Computed values

We ran DFT-r2SCAN on SrCa2SnS4 (No. 31) and found that its volume is 25.0 Å³/atom.
When BaYMn2O5 (No. 129) is calculated with r2SCAN+U, the volume is 13.1 Å³/atom. Experiment gives BaYMn2O5 (P4/nmm) a volume of 13.08 Å³/atom (diffraction).
We ran PBE0 on rubidium perchlorate (No. 141) and found that its volume is 17.2 Å³/atom. Measurements on RbClO4 (Pnma) find a volume of 16.82 Å³/atom (diffraction).
We ran DFT-r2SCAN on aluminium phosphate (No. 111) and found that its volume is 11.8 Å³/atom. When AlPO4 (P3121) is measured, the volume is 12.86 Å³/atom (diffraction).
When LiLuO2 (C2/m) is calculated with DFT-r2SCAN, the volume is 11.6 Å³/atom.
When UMo2B6 (Immm) is calculated with DFT-r2SCAN, the volume is 10.3 Å³/atom.
We ran r2SCAN+U on NiMn12Cl24F2 (No. 147) and found that its volume is 22.5 Å³/atom.
When sodium fluoroborate (No. 121) is calculated with DFT-HSE06, the volume is 12.2 Å³/atom. Measurements on NaBF4 (Cmcm) find a volume of 12.11 Å³/atom (diffraction).
When K3OI (No. 221) is calculated with DFT-PBE, the volume is 31.1 Å³/atom. Measurements on it find a volume of 29.49 Å³/atom (diffraction).
We ran DFT-r2SCAN on Ta2WCP (No. 63) and found that its volume is 13.5 Å³/atom.
When RbMgBe2F7 (No. 166) is calculated with DFT-r2SCAN, the volume is 14.7 Å³/atom.
When PaOF3 (No. 5) is calculated with r2SCAN+rVV10, the volume is 13.2 Å³/atom.
We ran DFT-r2SCAN on Mn6ZnGaC2 (No. 225) and found that its volume is 12.4 Å³/atom.
When Co9Cl (No. 139) is calculated with DFT-PBE, the volume is 13.1 Å³/atom.
When orthorhombic Cu3AsS4 is calculated with DFT-r2SCAN, the volume is 18.1 Å³/atom. Experiment gives it a volume of 18.46 Å³/atom (diffraction).
We ran r2SCAN+U+rVV10 on MgCo2Cl6 (Pnnm) and found that its volume is 20.4 Å³/atom.
We ran r2SCAN+rVV10 on sodium chromium disulfide (No. 164) and found that its volume is 17.8 Å³/atom. Experimentally, NaCrS2 (R-3m) has a volume of 17.77 Å³/atom (300 K, diffraction).
We ran DFT-r2SCAN on ferric hydroxide (No. 173) and found that its volume is 7.5 Å³/atom.
When CaV2B6 (No. 191) is calculated with DFT-PBE, the volume is 9.0 Å³/atom.
When Cs3TaSe4 (No. 62) is calculated with DFT-HSE06, the volume is 41.2 Å³/atom.
We ran DFT-PBE on LuZrCl7 (No. 2) and found that its volume is 40.9 Å³/atom.
We ran DFT-r2SCAN on Ti3Tl (No. 221) (non-spin-polarized) and found that its volume is 18.1 Å³/atom.
When LiB2O3F (No. 4) is calculated with DFT-PBE, the volume is 8.4 Å³/atom.
When LiSc3Mg3Ga2 (No. 189) is calculated with DFT-PBE, the volume is 20.4 Å³/atom.
We ran DFT-PBE on bismuth telluride (No. 70) and found that its volume is 37.9 Å³/atom. Experiment gives Bi2Te3 (R-3m) a volume of 33.95 Å³/atom (diffraction).
We ran DFT-PBE on NaCd4As3 (R-3m) and found that its volume is 25.4 Å³/atom. Experiment gives it a volume of 24.12 Å³/atom (200 K, diffraction).
We ran DFT-r2SCAN on Rb2NbOBr5 (I4mm) and found that its volume is 32.6 Å³/atom.
When PtI3Cl (Cc) is calculated with r2SCAN+rVV10, the volume is 32.6 Å³/atom.
When Rb2TeBr2F4 (No. 139) is calculated with r2SCAN+rVV10, the volume is 26.6 Å³/atom.
When ZrVP (No. 62) is calculated with DFT-PBEsol, the volume is 14.9 Å³/atom. Measurements on ZrVP (Pnma) find a volume of 15.39 Å³/atom (diffraction).
We ran vdW-DF-cx on bismuth bromide (No. 12) and found that its volume is 36.0 Å³/atom. As measured, it has a volume of 36.37 Å³/atom (diffraction).
We ran r2SCAN+rVV10 on LaSeCl (No. 62) and found that its volume is 25.1 Å³/atom.